Calculated properties

Crystal, Space group, Case, experimental value, Functional, Remark, Volume per atom [Å³ per atom]
monoclinic WTi2Hf3N6, "Pm, monoclinic", -, -, PET-OMat-S (machine-learned potential), -, 11
hcp Al, -, -, Al (Fm-3m): volume 16.60 Å³/atom (diffraction), PBEsol, -, 16
rhombohedral Al5NP2As2, "R3m, rhombohedral", -, -, PET-MAD-S 1.6 (machine-learned potential), -, 19
orthorhombic Mo2Ti, "Fmmm, orthorhombic", -, -, PET-OMAD-S (machine-learned potential), -, 15
tetragonal AlAg2Ir2As, "P4mm, tetragonal", -, -, PBEsol, -, 17
orthorhombic ordered HgSe0.25Te0.5S0.25, "Aem2, orthorhombic", -, -, PBE+D3, -, 31
tetragonal Ni3Pt3FeMn, "P4mm, tetragonal", -, -, SevenNet-l3i5 (machine-learned potential), -, 13
trigonal Zn4Mg2S3Se3, "P3m1, trigonal", -, -, PET-MAD-S 1.6 (machine-learned potential), -, 22
trigonal PtSeTe, "P3m1, trigonal", -, -, r2SCAN+rVV10, -, 23
orthorhombic Sn2GeC2, "Imm2, orthorhombic", -, -, PET-OMAD-S (machine-learned potential), "doubtful: the cells may differ in a second way, such as a distortion that only some of them made, so their differences needn't come from the stated change", 20
orthorhombic TaCuS3, "Pnma, orthorhombic", +1.5% biaxial strain parallel to (001), unstrained TaCuS3 (Pnma): volume 19.80 Å³/atom (diffraction), PBEsol, -, 19
tetragonal Ga2Ni2Ce, "I4/mmm, tetragonal", -, -, MACE-MPA-0 (machine-learned potential), -, 17